Cs2K2HgAs2 (R-3m), neutral Cs-on-K antisite, 28-atom cell
functional: BLYP
calculated largest energy gap near the Fermi level: 0.691 eV
calculated energy gap between occupied and unoccupied states: 0.691 eV

TiZr2CN2 (P3m1, no. 156)
functional: vdW-DF-cx
DOS near EF (about ±0.4 eV): 0.331 states/eV per atom

NpCo2 (Fd-3m), neutral Co vacancy, 24-atom cell, Np-rich
functional: DFT (r2SCAN)
remark: doubtful: it includes the strain energy of another functional's geometry
E_form: 1.58 eV

SnPdSe4, two-dimensional crystal
functional: rev-vdW-DF2
conduction band minimum below the vacuum level: 5.09 eV

Ba2N (R-3m, no. 166)
functional: DFT (r2SCAN)
V/N: 35.5 Å³/atom
experiment: volume 35.03 Å³/atom (293 K, diffraction)

TaCs2Br6 (Fm-3m, no. 225), V_Cs^{×}, 36-atom supercell, elemental reference states
functional: DFT (r2SCAN)
E_form: 2.67 eV

GaIrFeTi (F-43m, no. 216), (110) surface, 10.5-Å-thick slab
functional: DFT-LDA
calculated electronic band gap: 0.00 eV

HfMnAs2O8 (I-4m2, no. 119), V_O^{×} (3-fold site), simulation box of 36 atoms
functional: GW (G₀W₀@r²SCAN)
remark: not the ground state
calculated largest energy gap near the Fermi level: 4.031 eV
calculated energy gap between occupied and unoccupied states: 4.031 eV

AlMn2Mo (P4/mmm, no. 123)
functional: DFT (r2SCAN)
remark: doubtful
V/N: 14.6 Å³/atom

SbSe2 (C2/m), sheet, 2 layers
functional: HSE06+D3
remark: doubtful
conduction band minimum below the vacuum level: 3.77 eV

Ba2InTe4 (P21/m)
functional: PET-OMat-S (machine-learned potential)
lowest optical-branch frequency at the BZ center (negative for an imaginary mode): 35.00 cm^-1

InPd2Er (Fm-3m, no. 225)
functional: DFT (PBEsol)
lattice parameter along the a axis: 6.676 Å
experiment: a = 6.68 Å (diffraction)